DFT results

We ran HSE06 hybrid DFT on YScInN3 (Imm2, #44) and found that its calculated energy band gap is 2.27 eV.
We ran HSE06@PBE on a sheet of CdGeI4 (Pm) (2 layers) and found that its calculated energy band gap is 2.61 eV.
When KNaTe (Pnma, #62) is calculated with HSE06@PBE, the calculated energy band gap is 2.68 eV.
We ran PW91 on the (11-20) surface plane of NbMoN2 (P-6m2, #187) (7.3-Å-thick slab) and found that its calculated energy band gap is 0.00 eV.
When the (100) surface of Pt4Pd (C2/m) (12.0 Å film) is calculated with r2SCAN meta-GGA, the calculated energy band gap is 0.00 eV.
We ran DFT (PBE) on the (001) surface plane of CoPdSi2 (P21, #4) (13.8-Å-thick slab) and found that its calculated energy band gap is 0.00 eV.
Experiment gives bulk Al2O3 (sapphire, R-3c) a band gap of 8.86 eV (perpendicular orientation). We ran r2SCAN meta-GGA on the (0001) surface plane of aluminium oxide (Al2O3) (P3121, #152) (8.3-Å-thick slab) and found that its calculated energy band gap is 4.18 eV.
When HfSiO4 (amorphous) is measured, the band gap is 6.0 eV. When HfSiO4 (P21/c) is calculated with HSE06@PBE, the calculated energy band gap is 5.00 eV.
Measurements on InGaS3 (P61) find a band gap of 2.73 eV (imaging spectroscopic ellipsometry). When InGaS3 (R3c, #161) is calculated with r2SCAN meta-GGA, the calculated energy band gap is 0.78 eV.
When ordered ReNi2Ga0.5Al0.5 (C2/m, #12) is calculated with r2SCAN meta-GGA, the calculated energy band gap is 0.00 eV.
When ZrSSe (P-3m1) is measured, the band gap is 1.46 eV (single crystal, n-type, approximate). When ZrSSe (P-3m1, #164) is calculated with PBE0@PBE, the calculated energy band gap is 2.10 eV.
We ran PBE0@PBE on Al2GeSiO7 (Cm, #8) and found that its calculated energy band gap is 6.47 eV.
We ran DFT (PBEsol) on the (111) surface plane of vacancy-ordered double perovskite cesium hexaiodostannate(IV) (6.7-Å-thick slab) and found that its calculated energy band gap is 0.56 eV.
Experiment gives In0.5Ga0.5As (alloy, F-43m) a band gap of 0.72 eV (polycrystal, 300 K, direct, n = 5e16 to 2.5e18 cm-3, photoconductivity). We ran r2SCAN+D4 on the (11-20) surface plane of CuPt-ordered In0.5Ga0.5As (8.3-Å-thick slab) and found that its calculated energy band gap is 1.37 eV.
Measurements on YTaO4 (P2/c) find an optical gap of 5.1 eV (at an unstated temperature, from absorption and luminescence, on a powder). When the (010) surface plane of M'-type yttrium orthotantalate (16.3-Å-thick slab) is calculated with HSE06@PBE, the calculated energy band gap is 6.04 eV.
We ran WC on the (10-10) surface plane of CsZrBr3 (P63/mmc, #194) (6.9-Å-thick slab) and found that its calculated energy band gap is 0.00 eV.
When a film with its surfaces parallel to the (100) planes of titanium monosilicide (TiSi) (thickness ~7 Å, Zr replacing the outermost Ti atoms) is calculated with DFT (PBE), the calculated energy band gap is 0.00 eV.
We ran DFT-LDA on the (010) surface plane of PtPdTe4 (C2/m, #12) (4.0-Å-thick slab) and found that its calculated energy band gap is 0.00 eV.
We ran LDA (VWN) on a (110) film of MnRh (about 8 Å thick) and found that its calculated energy band gap is 0.00 eV.
We ran HSE06 hybrid DFT on the (010) surface plane of ordered AlP0.25As0.25Sb0.5 (Cm, #8) (10.4-Å-thick slab) and found that its calculated energy band gap is 1.14 eV.
As measured, Hf (P63/mmc) has a band gap of 0 eV (a metal, no gap). We ran DFT-LDA on hafnium metal (Hf) (Cmcm, #63) and found that its calculated energy band gap is 0.00 eV.
We ran PBEsol+D3 on the (001) surface plane of CdSe2O5 (C2/c, #15) (13.1-Å-thick slab) and found that its calculated energy band gap is 3.01 eV.
When the (11-20) surface plane of PbSnSeTe (R3m, #160) (8.7-Å-thick slab) is calculated with r2SCAN meta-GGA, the calculated energy band gap is 0.97 eV.
We ran HSEsol on the (010) surface of B3SbAs2 (Imm2) (20.9 Å film) and found that its calculated energy band gap is 0.62 eV.